* anti-K2NiF4-type Ca$_4$As$_2$O, (100) biaxial strain, ε = -0.75%: DFT-HSE06 lattice constant c 15.32 Å, density 3.439 g/cm³, mean distance to the nearest neighbour 2.558 Å, shortest distance from O to its first shell of neighbours 2.256 Å, longest distance from O to its first shell of neighbours 2.280 Å, strain normal to the (100) plane 0.304 % [observed: unstrained Ca4As2O (I4/mmm): c = 15.449 Å]
* Pt3NiS8 (R-3m), +2.4% biaxial strain in the (10-10) plane: HSE06+D3 lattice constant c 17.03 Å, density 6.246 g/cm³, mean distance to the nearest neighbour 2.309 Å, shortest distance from S to its first shell of neighbours 2.262 Å, longest distance from S to its first shell of neighbours 2.378 Å, strain normal to the (10-10) plane -0.798 %